First-principles data

Q: What does DFT-LDA give for TiNb<sub>3</sub>Ru (space group R3m, no. 160)?
A: The volume per atom is 15.8 A^3/atom.

Q: What does r2SCAN+rVV10 give for YScGe<sub>2</sub>O<sub>7</sub> (space group C2, no. 5)?
A: The volume per atom is 13.0 A^3/atom.

Task: estimate the PET-MAD-S 1.6 (machine-learned potential) result for In2Al2P3Sb (space group R3m).
Answer: volume per atom 25.2 A^3/atom

Q: What does r2SCAN+D3(BJ) give for thallium oxychloride (TlOCl) (space group Pmmn, no. 59)?
A: The volume per atom is 21.0 A^3/atom.

Q: What does r2SCAN meta-GGA give for NbRh<sub>3</sub>Ge<sub>2</sub> (space group P4/mmm, no. 123)?
A: The volume per atom is 14.5 A^3/atom.

Q: What does HSE06 hybrid DFT give for CaAuSb (space group Amm2, no. 38)?
A: The volume per atom is 26.4 A^3/atom.
In the lab, CaAuSb (P63/mmc) shows a volume of 23.85 Å³/atom (diffraction).

Task: estimate the optB88-vdW result for NbTiSi<sub>2</sub> (space group Amm2, no. 38).
Answer: volume per atom 15.3 A^3/atom

Q: What does DFT (PBEsol) give for pyrochlore lutetium titanate (-0.5% uniaxial strain along [001])?
A: The volume per atom is 11.2 A^3/atom.

Q: What does r2SCAN meta-GGA give for calcium telluride (CaTe) (space group P6<sub>3</sub>/mmc, no. 194) (+1.5% uniaxial strain along [1-100])?
A: The volume per atom is 33.2 A^3/atom.
In experiments on unstrained CaTe (Fm-3m), the volume is 31.93 Å³/atom (diffraction).

Task: estimate the MACE-MPA-0 (machine-learned potential) result for C15 GdNi<sub>2</sub>.
Answer: volume per atom 15.6 A^3/atom

Task: estimate the SevenNet-0 (machine-learned potential) result for RhAg<sub>2</sub>CuAl<sub>4</sub> (space group P3m1, no. 156).
Answer: volume per atom 16.0 A^3/atom

Q: What does SevenNet-0 (machine-learned potential) give for Ti<sub>2</sub>Pt<sub>2</sub>GeSi (space group R3m, no. 160)?
A: The volume per atom is 17.5 A^3/atom.

Q: What does PET-OMat-S (machine-learned potential) give for MoMn<sub>2</sub>Al (space group Fm-3m, no. 225)?
A: The volume per atom is 12.8 A^3/atom.

Task: estimate the OFR2 result for Al<sub>4</sub>P<sub>3</sub>As (space group P-4m2, no. 115).
Answer: volume per atom 20.9 A^3/atom

Task: estimate the HSE06 hybrid DFT result for Y2CrN (space group R-3m) (-1.5% biaxial strain in the (0001) plane).
Answer: volume per atom 20.4 A^3/atom

Q: What does MACE-MPA-0 (machine-learned potential) give for Sc<sub>3</sub>Hf<sub>2</sub>AlRh<sub>6</sub> (space group Immm, no. 71)?
A: The volume per atom is 16.5 A^3/atom.

Task: estimate the r2SCAN meta-GGA result for Y<sub>3</sub>As<sub>2</sub>Bi (space group P-3m1, no. 164) (-0.8% biaxial strain in the (0001) plane).
Answer: volume per atom 26.5 A^3/atom

Task: estimate the DFT-LDA result for ZrRh<sub>2</sub>Cu (space group P4/mmm, no. 123).
Answer: volume per atom 14.2 A^3/atom

Task: estimate the r2SCAN meta-GGA result for Rb<sub>2</sub>CsKAg<sub>4</sub>Se<sub>4</sub> (space group C2/m, no. 12).
Answer: volume per atom 30.0 A^3/atom

Q: What does rVV10 give for SnP (space group Cm)?
A: The volume per atom is 27.6 A^3/atom.

Task: estimate the PET-OMat-S (machine-learned potential) result for Y<sub>3</sub>As<sub>2</sub>Se (space group C2/m, no. 12).
Answer: volume per atom 24.5 A^3/atom

Q: What does OFR2 give for SrAgZnSi<sub>2</sub> (space group I-4m2, no. 119)?
A: The volume per atom is 19.1 A^3/atom.

Task: estimate the PET-OMat-S (machine-learned potential) result for Pd5Sn (space group C2/m) (+1.5% biaxial strain in the (010) plane).
Answer: volume per atom 16.1 A^3/atom

Task: estimate the sX-LDA result for Rb<sub>2</sub>AgNbO<sub>4</sub> (space group I-42m, no. 121).
Answer: volume per atom 19.5 A^3/atom